crystal, symmetry, functional, bulk modulus B [GPa], experiment
Heusler MnRh2Si, -, r2SCAN, 228, -
α-GeTe, R3m, SCAN, 41, bulk modulus 36.7 GPa (resonant ultrasound spectroscopy at room temperature)
AgPt6Mo, #123, r2SCAN, 248, -
Cu2Mg Laves phase, -, revPBE+D3, 114, "bulk modulus 87.99 GPa (298 K, adiabatic)"
RhV8, #139, r2SCAN, 205, -
Ir2MnHf, #225, r2SCAN, 216, -
LaAuSb2, P4/nmm, rVV10, 64, -
MgNi3B, Pm-3m, r2SCAN, 164, -
DyVO3, P21/c, r2SCAN+U, 203, -